1. intermetallic W4Mo (space group C2/m), (100) biaxial strain, ε = +1.6%: GGA-PBE average volume per atom 16.3 Å³/atom
2. B11 AgTi, under uniaxial strain of +1.5% in the [001] direction: EAM (force field) average volume per atom 17.7 Å³/atom [observed: unstrained AgTi (P4/mmm): volume 17.17 Å³/atom (diffraction)]
3. hafnium titanium nitride (HfTi2N3) (space group P-3m1), under uniaxial strain of -1.5% in the [0001] direction: GGA-PBE average volume per atom 10.3 Å³/atom
4. intermetallic Fe2Co3Pt3 (space group P-4m2), under uniaxial strain of +1.2% in the [001] direction: GGA-PBE average volume per atom 13.2 Å³/atom
5. vanadium nickel silicide (VNiSi) (space group F-43m): LDA average volume per atom 12.9 Å³/atom
6. Fe2SeTe (space group P-6m2): GGA-PBE (remark: doubtful) average volume per atom 17.9 Å³/atom
7. vanadium zirconium tantalum silicide (VZr2TaSi4) (space group Pmmm): GGA-PBE average volume per atom 16.2 Å³/atom
8. Ga8PAs7 (space group Cm): GGA-PBE average volume per atom 23.3 Å³/atom
9. Bi (space group P4/nmm), at p = 3 GPa: LDA average volume per atom 31.2 Å³/atom [observed: Bi (R-3m) at ambient pressure: volume 35.38 Å³/atom (diffraction)]
10. wurtzite CdTe (space group P63mc): PBE+D3 average volume per atom 34.5 Å³/atom [observed: CdTe (F-43m): volume 34.01 Å³/atom (diffraction)]
11. Al4SbAs3 (space group P3m1): r²SCAN average volume per atom 24.5 Å³/atom
12. aluminum indium nitride (Al2InN3) (space group I4/mmm): PET-OMAD-S (machine-learned potential) average volume per atom 9.9 Å³/atom